PET-MAD-S 1.6 (machine-learned potential) run on orthorhombic ZnGa₂Po₄ [Aem2, orthorhombic] finished: compression modulus = 31 GPa
HSE06 run on rhombohedral Ti₂GaN [R-3m, rhombohedral] finished: Debye characteristic temperature from elastic data = 627.4 K
PET-MAD-S 1.6 (machine-learned potential) run on ferroelectric orthorhombic ZrO₂ finished: atomic volume = 11.4 Å³/atom; vs measured: volume 11.28 Å³/atom (diffraction)
PBEsol run on tetragonal Sc₄In₃N₇ [I4/mmm, tetragonal], +1% biaxial strain in the (001) plane finished: average electron effective mass = 0.30 mₑ
HSE06 run on monoclinic Co₃AlNi₄ [P2/m, monoclinic], on the lattice of Co3CuNi4 finished: near-Fermi-level density of states (DOS, window half-width ≈ 0.2 eV) = 0.268 states/eV per atom, degree of spin polarisation around EF = -16.52 %, largest local magnetic moment (spin contribution) = 2.017 μB
r2SCAN run on trigonal Sr₃RuFe₂Se₉ [P-3m1, trigonal] (remark: doubtful) finished: ΔHf = -0.82 eV per atom
AM05 run on monoclinic K₂H₂Te [C2/c, monoclinic] finished: compression modulus = 13 GPa
M08-SO run on C8H4N2S2 [P21/c], at 6 GPa finished: calculated lowest direct bandgap = 5.904 eV
DD-RSH-CAM run on monoclinic SrCaMg₄O₆ [C2/m, monoclinic], +1.5% biaxial strain in the (001) plane, other dimensions held finished: calculated band-gap energy = 6.35 eV
PET-OMat-S (machine-learned potential) run on tetragonal V₅Ru₄Pt [P4/mmm, tetragonal] finished: atomic volume = 13.9 Å³/atom
PET-MAD-S 1.6 (machine-learned potential) run on monoclinic ZrTi₂VC₄ [C2/m, monoclinic], -3.6% biaxial strain in the (001) plane finished: E_strain = 49.15 meV per atom, average in-plane normal stress (+ tensile, − compressive) = -22.00 GPa
MACE-MPA-0 (machine-learned potential) run on tetragonal Sc₄HfCd₅ [P4/mmm, tetragonal] finished: ΔHf = -0.22 eV per atom
r2SCAN run on trigonal BaWPO₆ [P312, trigonal] finished: near-Fermi-level density of states (DOS, window half-width ≈ 0.2 eV) = 0.328 states/eV per atom, G_VRH = 48.63 GPa, Young's modulus E in the Hill approximation = 128.5 GPa, C11 = 273.2 GPa, C12 = 144.6 GPa, C13 = 54.80 GPa
PET-OMat-S (machine-learned potential) run on orthorhombic Hf₂ZrPd₄Ge₂Si₂ [Immm, orthorhombic] finished: lowest optical phonon frequency at Γ (imaginary shown as negative) = 73.24 cm-1
PET-OMAD-S (machine-learned potential) run on cubic BaSrHgPb [F-43m, cubic] (remark: without LO-TO splitting) finished: highest-frequency Γ mode without LO–TO splitting = 95 cm-1
PBEsol run on tetragonal CrFe₂Ni₉ [P4/mmm, tetragonal] finished: G_VRH = 113.3 GPa, Young's modulus E in the Hill approximation = 291.5 GPa, C11 = 322.8 GPa, C12 = 179.4 GPa, C13 = 179.0 GPa, C33 = 324.4 GPa
PBEsol run on orthorhombic Rh₅Ag [Cmmm, orthorhombic] (remark: without LO-TO splitting) finished: highest-frequency Γ mode without LO–TO splitting = 236 cm-1
HSE06 run on monoclinic CuWO₃F₂ [P2₁/m, monoclinic], at 16 GPa finished: largest local magnetic moment (spin contribution) = 0.802 μB
HSE06 run on orthorhombic TiV₂NbO₈ [C222, orthorhombic] finished: net magnetization = 0.25 μB per atom
r2SCAN+rVV10 run on ZrW2Se4Te2 [P3m1] finished: atomic volume = 23.6 Å³/atom
r2SCAN+rVV10 run on TaNb2WSe8 [P-6m2] finished: atomic volume = 22.0 Å³/atom
PBEsol run on Gd2AgPtAl8Ge4 [C2/m] finished: near-Fermi-level density of states (DOS, window half-width ≈ 0.4 eV) = 0.514 states/eV per atom, degree of spin polarisation around EF = -55.41 %, largest local magnetic moment (spin contribution) = 6.953 μB
LDA+U run on rhombohedral InFeB₂O₆ [R-3, rhombohedral], spins parallel finished: largest local magnetic moment (spin contribution) = 3.967 μB
HSE06 run on orthorhombic Ba₃Al₂Ge₂ [Immm, orthorhombic] finished: near-Fermi-level density of states (DOS, window half-width ≈ 0.2 eV) = 0.291 states/eV per atom, G_VRH = 23.83 GPa, Young's modulus E in the Hill approximation = 58.50 GPa, Poisson's ratio from the Hill-averaged bulk and shear moduli = 0.228, isotropic aggregate VP = 3.866 km s⁻¹, S-wave velocity of the polycrystalline material = 2.296 km s⁻¹